Computed values

| crystal | symmetry | system | functional | remark | min. E$_{g}$^dir (G0W0, HSE06 start) [eV] | difference between the lowest direct and fundamental band gaps (E$_{dir}$ − E$_{g}$) from G₀W₀ on top of HSE06 [eV] | lab value |
|---|---|---|---|---|---|---|---|
| magnesium carbodiimide (MgCN$_{2}$) | I-42d, #122 | - | G0W0@HSE06 | - | 7.48 | 0.26 | - |
| ordered Ga$_{0.5}$Al$_{0.5}$N | P3m1, #156 | - | G0W0@HSE06 | - | 5.01 | 0.00 | - |
| ordered MoTe$_{0.5}$S$_{1.5}$ | P3m1, #156 | start: HSE06 | G0W0@HSE06 | - | 1.11 | 0.47 | - |
| Al$_{2}$GeS | I-42d, #122 | - | G0W0@HSE06 | - | 2.53 | 0.41 | - |
| LiLa4CuO8 | Cmmm | - | G0W0@HSE06 | - | 3.55 | 0.13 | - |
| MgCd$_{2}$Te$_{3}$ | Cc, #9 | - | G0W0@HSE06 | - | 2.66 | 0.00 | - |
| Sr2Bi2Se5 | P-3m1 | - | G0W0@HSE06 | - | 1.51 | 0.00 | - |
| ordered ZnTe$_{0.5}$Se$_{0.5}$ | R3m, #160 | - | G0W0@HSE06 | - | 2.02 | 0.00 | ZnTe0.5Se0.5 (alloy, F-43m): band gap 2.12 eV |
| Cd$_{2}$ZnSe$_{2}$S | Cmc2$_{1}$, #36 | - | G0W0@HSE06 | - | 2.48 | 0.00 | - |
| Rb$_{2}$LiNbSe$_{4}$ | Fddd, #70 | - | G0W0@HSE06 | - | 3.44 | 0.06 | - |
| Ba$_{3}$PbF$_{8}$ | I4/mmm, #139 | - | G0W0@HSE06 | - | 9.39 | 0.27 | - |
| pyrochlore calcium pyrotantalate | - | - | G0W0@HSE06 | - | 4.94 | 0.00 | - |
| MgZn4S5 | P3m1 | - | G0W0@HSE06 | - | 4.17 | 0.00 | - |
| Ba$_{4}$InSbO$_{8}$ | Cmmm, #65 | - | G0W0@HSE06 | - | 5.17 | 0.14 | - |
| Ga$_{4}$SnS$_{7}$ | Pmn2$_{1}$, #31 | - | G0W0@HSE06 | - | 4.19 | 0.08 | Ga4SnS7 (Pc): band gap 3.1 eV |
| AlSiCN | P3m1, #156 | - | G0W0@HSE06 | - | 6.08 | 0.90 | - |
| InGeSe | R-3m | - | G0W0@HSE06 | - | 1.03 | 0.00 | - |
| MgCdSe2 | P-4m2 | - | G0W0@HSE06 | - | 3.27 | 0.00 | - |
| orthorhombic distrontium silicide | - | start: HSE06 | G0W0@HSE06 | - | 1.01 | 0.00 | - |
| YSb3Te6 | P21/m | - | G0W0@HSE06 | - | 0.93 | 0.05 | - |
| B3 aluminium phosphide | - | - | G0W0@HSE06 | - | 4.61 | 1.76 | smallest direct gap 3.6 eV (298 K) |
| BaMo$_{2}$TeO$_{9}$ | P2$_{1}$, #4 | - | G0W0@HSE06 | - | 5.17 | 0.05 | - |
| Ba$_{3}$PbCl$_{4}$F$_{4}$ | P4mm, #99 | - | G0W0@HSE06 | - | 8.05 | 0.11 | - |
| AcN | P63mc | start: HSE06 | G0W0@HSE06 | - | 1.87 | 0.64 | - |
| Bi$_{7}$Ta$_{3}$O$_{18}$ | P1, #1 | - | G0W0@HSE06 | - | 4.40 | 0.19 | - |
| Hg$_{3}$Se$_{2}$Cl$_{2}$ | I2$_{1}$3, #199 | - | G0W0@HSE06 | - | 3.58 | 0.06 | band gap 3.2 eV (diffuse reflectance) |
| BiAlS3 | P21/m | - | G0W0@HSE06 | - | 2.34 | 0.07 | - |
| CaHgZn$_{2}$S$_{4}$ | I-42m, #121 | - | G0W0@HSE06 | - | 3.18 | 0.00 | - |
| Pr2PbSi2Se8 | Cc, No. 9 | - | G0W0@HSE06 | 4f levels left out | 3.31 | 0.18 | - |
| Cs$_{2}$Pb$_{2}$O$_{3}$ | I2$_{1}$3, #199 | - | G0W0@HSE06 | - | 3.37 | 0.00 | - |
| LaBi2O4Cl | P21/c | start: HSE06 | G0W0@HSE06 | - | 4.06 | 0.00 | band gap 2.79 eV (powder, optical absorption edge) |
| Cd4Se3S | Pmn21 | - | G0W0@HSE06 | - | 2.21 | 0.00 | - |